[DFT-PBEsol] tetragonal Al2CoRu [P4/mmm], (110) facet, 8.2 Å thick: mean distance to the nearest neighbour = 2.470 Å, distance between the film's outermost nuclei = 6.273 Å, shortest distance between two atoms = 2.402 Å
[DFT-PBE] layered hexagonal AlN [P63/mmc], (11-20) facet, 5.0 Å thick: surface energy = 2.01 J/m2
[DFT-PBE] orthorhombic Pd2GeSi [Pmn21], (100) facet, 5.2 Å thick: density of states within about 0.2 eV of the Fermi level = 0.376 states/eV per atom
[DFT-PBE] NiFe, (101) film, about 8 Å thick: density of states within about 0.2 eV of the Fermi level = 0.928 states/eV per atom, spin polarisation near the Fermi level = -63.88 %, largest spin moment on one atom = 2.826 μB
[MACE-MPA-0 (machine-learned potential)] Fe [Fm-3m], (111) surface, 21.6 Å film: surface energy = 2.41 J/m2 [observed: Fe (phase not stated): mean surface energy = 2 J/m² (solid, at elevated temperature)]
[DFT (r2SCAN)] PbSO3, freestanding sheet: ionization potential = 5.89 eV
[DFT-PBEsol] orthorhombic TiZrO4 [Pmn21], (100) facet, 3.9 Å thick: mean distance to the nearest neighbour = 1.833 Å, distance between the film's outermost nuclei = 2.449 Å, shortest distance between two atoms = 1.804 Å
[DFT-PBEsol] trigonal SnSi3 [P3m1], neutral missing silicon atom (next to 4 Si), calculated in a cell of 36 atoms (remark: doubtful): net spin moment of the cell = 0.236 μB, largest spin moment on one atom = 0.022 μB
[DFT-PBE] A7 Sb, (10-11) facet, 14.4 Å thick: work function = 4.47 eV [observed: Sb (R-3m): work function = 4.7 eV]
[AM05] monoclinic PbGeSi6C6Sn2 [Pm]: computed band gap = 0.00 eV
[DFT (r2SCAN)] LiPd2Sn [Fm-3m]: lattice constant a = 6.295 Å [observed: a = 6.264 Å (diffraction)]
[SCAN] hexagonal BiSnCu2 [P-6m2], neutral antisite bismuth on the tin sublattice, calculated in a cell of 32 atoms: density of states within about 0.4 eV of the Fermi level = 0.357 states/eV per atom